Simulation summary

TiCrB4 [P6/mmm, hexagonal] by DFT (r2SCAN) -> shear modulus μ 221 GPa, tensile modulus 511 GPa
V5Pd4Au6 [C2/m] by DFT (r2SCAN) -> shear modulus μ 49 GPa, tensile modulus 133 GPa
Sr4Bi2Te [I-42d], light: sun, lifetime: 1, gap: HSE06, bands: semilocal by a photovoltaic cell's simulation (drift-diffusion, with HSE06's gap and AMSET on r2SCAN's bands) -> power conversion efficiency (PCE) under sunlight 12.7 %, Voc (solar illumination) 0.50 V, short-circuit current density J_sc normalized to solar irradiance 363 mA/W, fill factor under solar illumination 71 %
LaZnSiSb [Pmmn, orthorhombic] by r2SCAN+rVV10 -> mass per unit volume 6.21 g/cc, energy above the convex hull of competing phases 80 meV per atom, cohesive energy 4.07 eV atom⁻¹, total DOS at the Fermi energy 0.20 per eV per atom
vacancy-ordered double perovskite Rb2ZrI6 by r2SCAN+rVV10 -> bulk modulus 14 GPa
Pt3Se2 [P-1, triclinic] by r2SCAN+rVV10 -> formation energy from the elements -0.32 eV atom⁻¹
PtI2Br2 [Cmmm, orthorhombic] by a photovoltaic cell's simulation (drift-diffusion, with HSE06's gap and AMSET on r2SCAN's bands) -> power conversion efficiency (PCE) under sunlight 7 %, fill factor under solar illumination 62 %, short-circuit current density J_sc normalized to solar irradiance 358 mA/W, Voc (solar illumination) 0.32 V
BaGdYSiTe2 [P3m1, trigonal] by DFT (r2SCAN) -> mass per unit volume 5.70 g/cc, energy above the convex hull of competing phases 88 meV per atom, cohesive energy 4.71 eV atom⁻¹
cubic perovskite lanthanum cobaltite by DFT (r2SCAN) (remark: the crystal is unstable) -> energy released on O2 uptake 1.44 eV per molecule
dicalcium silicate (Ca2SiO4) [Cm, monoclinic] by DFT (r2SCAN) -> V/N 13.3 Å^3/atom; vs measured: Ca2SiO4 (P21/c): volume 12.36 Å³/atom (diffraction)
ordered Cs0.5Li0.5MnP [P4/nmm, tetragonal] by hybrid DFT (HSE06) -> calculated bandgap energy 1.48 eV
Fe2Ni4N [Cmmm] by DFT (r2SCAN) -> net magnetization 1.16 μB/atom